compound  symmetry  case  measured  functional  remark  result
orthorhombic CuZnGaSe2S  C222  -  -  HSE06 hybrid DFT  -  formation energy from the elements -0.7 eV per atom
monoclinic Ba4SnC3  C2/m  -  -  r2SCAN meta-GGA  -  formation energy from the elements -0.4 eV per atom
Al2VO4  Imma  -  -  r²SCAN+U  -  formation energy from the elements -3.0 eV per atom
Cu2Se3  P-3m1  no spin  -  r²SCAN+rVV10  -  calculated band gap Eg 0.0 eV
LaIBr2  P21/m  -  -  r²SCAN+rVV10  -  mean atomic volume 33 A^3/atom
monoclinic LiMoO3  Cc  -  -  r²SCAN+U  -  compression modulus 138 GPa
tetragonal BaYCuFeO5  I4/mmm  -  -  r²SCAN linear response  -  magnon bandwidth from linear-response theory 320 meV; Curie-Weiss temperature from linear response -110 K; spin-wave velocity (linear response) 23.5 km/s; T_N^MFA (linear response) 606 K
tetragonal TaMoCrC  P4/nmm  -  -  r2SCAN meta-GGA  -  mean atomic volume 13 A^3/atom
triclinic Cu2FeF6  P1  -  -  r²SCAN+U  -  largest local moment 4.04 μ_B; μ_0M_s 0.00 T; absolute value of the spin polarization at EF 0.00 %; ferromagnetic stabilization energy relative to the lowest competing magnetic order -8 meV per magnetic atom
Ge5Si3O16  P3121  -  -  r2SCAN meta-GGA  -  mean atomic volume 13 A^3/atom
cubic chromium selenide bromide  F-43m  -  -  HSE06 hybrid DFT  -  calculated band gap Eg 2.1 eV
monoclinic cobalt diphosphide  P21/c  -  density = 5.08 g/cm³ (monoclinic, 300 K)  r2SCAN meta-GGA  -  density 5.17 g/cm^3; energy relative to competing phases -10 meV atom⁻¹; cohesion energy 4.35 eV per atom
BeGa2GeN4  P3m1  -  -  r2SCAN meta-GGA  -  total magnetic moment per atom 0.0 Bohr magnetons per atom
orthorhombic ZrTi2O5  Cmcm  -  -  r²SCAN+U  -  largest local moment 0.68 μ_B; μ_0M_s 0.00 T; ferromagnetic stabilization energy relative to the lowest competing magnetic order -6 meV per magnetic atom
monoclinic Sn2MoTe5  Cm  -  -  r²SCAN+rVV10  -  formation energy from the elements -0.1 eV per atom
orthorhombic gadolinium nickelate  Pnma  -  saturation moment per atom = 1.5 μB (powder, in a saturating field, 2 K, magnetization to 14 T)  r2SCAN meta-GGA  the magnetic order is undecided  largest local moment 6.86 μ_B; μ_0M_s 1.74 T; absolute value of the spin polarization at EF 100 %; ferromagnetic stabilization energy relative to the lowest competing magnetic order 1 meV per magnetic atom